C12H12Ho2N2O16 (P-1): calculated and measured properties

Volume. Experiment gives 10.04 Å³/atom (298 K, diffraction). Calculations give 9.66 Å³/atom with r2SCAN+rVV10.